Calculated properties

Crystal	Symmetry	Case	experimental value	Theory	Remark	Result
Na4FeO3	Cc	spins alternating (001) planes	-	r2SCAN	-	computed E_g 1.7 eV
Al2NP	#8	-	-	PET-OMAD-S (machine-learned potential)	-	E_form -0.8 eV per atom
ordered Sn0.75Ge0.25O2	#47	+0.75% [001]/[010] shear strain	-	revPBE+D3	-	computed E_g 0.3 eV
ordered NbW0.5Mo0.5	#25	P = 4 GPa	-	WC	-	D(E) averaged from about 0.2 eV below to about 0.2 eV above E_F 0.576 states/eV per atom
WHf3O8	#65	-	-	PBE	-	mean atomic volume 13 Å³ per atom
Sb2Se2Te	#166	-	a = 4.12, c = 29.5 Å (hexagonal, single crystal, approximate, end of single-phase solid solution range)	PBE+D3(BJ)	-	a 4.109 angstrom; length of lattice vector c 28.59 angstrom; theoretical density 6.305 g/cm3; ⟨d_NN⟩ 2.880 angstrom; shortest Se–neighbor distance in the first coordination shell 2.817 angstrom; distance from selenium to the furthest atom in its first coordination sphere 2.817 angstrom
In5Al3P7As	#8	+3% isotropic strain within the (001) plane	-	WC	-	computed E_g 1.0 eV
AlGa5Se6	-	ultrathin sheet, -1.5% in-plane biaxial strain	-	r2SCAN	doubtful	electron affinity (EA) 3.4 eV
NiCuAl	P3m1	-	-	PBEsol	-	D(E) averaged from about 0.2 eV below to about 0.2 eV above E_F 0.532 states/eV per atom; mean carrier speed at the Fermi energy 4.926 10⁵ m/s; modulus of rigidity (Hill average) 58.51 GPa; Hill Young's modulus E_H 155.4 GPa; C11 230.8 GPa; C12 107.3 GPa
hcp elemental silver	#194	-	volume 17.81 Å³/atom (diffraction)	GFN1-xTB (tight binding)	-	mean atomic volume 19 Å³ per atom
GaBP2	P3m1	+1% uniaxial strain along [0001]	-	revPBE	-	mean atomic volume 17 Å³ per atom
gallium(II) sulfide	#186	-	-	PBEsol+D3(BJ)	-	directional harmonic mean hole mass ⟨1/m_h*⟩⁻¹ 0.373 m_0
InAlO3	R3m	-3% biaxial strain in the (11-20) plane	-	AM05	-	computed E_g 2.1 eV
lead(II) chloride	-	ultrathin sheet	-	HSE06@PBE	-	VBM depth below vacuum 7.9 eV
GeSi11	#5	+0.75% [100]/[010] shear strain	-	r2SCAN	-	⟨d_NN⟩ 2.355 angstrom; shortest Ge–neighbor distance in the first coordination shell 2.392 angstrom; distance from germanium to the furthest atom in its first coordination sphere 2.400 angstrom
MoAg	#65	+0.8% isotropic strain within the (001) plane	-	MACE-MPA-0 (machine-learned potential)	-	mean atomic volume 17 Å³ per atom
SmTiO2S	#123	-	-	MACE-MPA-0 (machine-learned potential)	-	incompressibility 148 GPa
TiSi5C6	#157	-	-	GFN1-xTB (tight binding)	-	mean atomic volume 11 Å³ per atom
La2IrIn8	P4/mmm	+2.4% biaxial strain in the (001) plane	-	r2SCAN	-	D(E) averaged from about 0.4 eV below to about 0.4 eV above E_F 0.407 states/eV per atom; energy difference ΔE with respect to the unstrained lattice 11.45 meV atom⁻¹; half-trace of the in-plane stress tensor (compression negative) 2.798 GPa
ScMoGa2	Pmm2	+2% biaxial strain in the (001) plane	-	PET-OMat-S (machine-learned potential)	-	mean atomic volume 18 Å³ per atom
HgZn3S2Se2	P3m1	-	-	PBEsol	-	lowest q = 0 optical phonon frequency ν_opt (minus sign if imaginary) 30.18 cm-1
Ni3GeSi	#63	+4.5% [001]/[100] shear strain	-	LAK	-	computed E_g 0.0 eV
mercury(I) chloride	#225	-	-	PBEsol+D3(BJ)	-	D(E) averaged from about 0.2 eV below to about 0.2 eV above E_F 0.531 states/eV per atom; mean carrier speed at the Fermi energy 6.431 10⁵ m/s; total-energy difference E − E_I4/mmm 320.8 meV atom⁻¹
Nb	Im-3m	-	shear modulus 37.4 GPa, Young's modulus 105 GPa (293 K, isotropic aggregate), C11 247 GPa (bcc), C12 134 GPa (cubic, single crystal, 298 K)	LDA	-	D(E) averaged from about 0.2 eV below to about 0.2 eV above E_F 1.439 states/eV per atom; mean carrier speed at the Fermi energy 5.883 10⁵ m/s; modulus of rigidity (Hill average) 30.00 GPa; Hill Young's modulus E_H 85.65 GPa; C11 283.8 GPa; C12 152.5 GPa